Computed values

Q: What does r2SCAN give for the (120) surface of La2IrTa3O12 (P21) (remark: may be polar)?
A: The surface energy γ is 1.27 J/m².

Q: What does r2SCAN give for Li3La4CuO4Te4 (P-42m, no. 111)?
A: The formation energy is -2.41 eV/atom.

Task: estimate the rev-vdW-DF2 result for SrIrPb2 (Cmcm, no. 63).
Answer: theoretical electronic band gap 0.00 eV

Task: estimate the r2SCAN+rVV10 result for the (0001) facet of RbPa3O8 (R-3m, no. 166).
Answer: surface energy γ 0.69 J/m²

Task: estimate the r2SCAN result for Hf6Tl3C4 (P-6m2).
Answer: formation energy -0.77 eV/atom

Q: What does PBEsol give for the (10-17) facet of Zr3Pd2N2 (R-3m, no. 166)?
A: The work function is 3.35 eV.

As measured, AgAsS2 (C2/c) has a band gap of 1.95 eV (powder, diffuse reflectance absorption edge).
Q: What does r2SCAN+rVV10 give for smithite (AgAsS2)?
A: The theoretical electronic band gap is 1.30 eV.

Q: What does r2SCANh give for LiZn7V7O24(SO4) (P1, no. 1)?
A: The formation energy is -2.18 eV/atom.

Task: estimate the r2SCAN+rVV10 result for the (5 0 1) facet of ordered Sn0.2Ge0.8 (I41/a, no. 88).
Answer: surface energy γ 1.22 J/m²

Task: estimate the r2SCAN result for Ni2CoGa (I4/mmm, no. 139).
Answer: mean atomic volume 11.2 Å³/atom

Q: What does r2SCAN give for Mn2C (P-31m, no. 162)?
A: The bulk modulus K is 162 GPa.

Q: What does r2SCAN give for Hf11N12 (R-3m, no. 166)?
A: The mean atomic volume is 11.8 Å³/atom.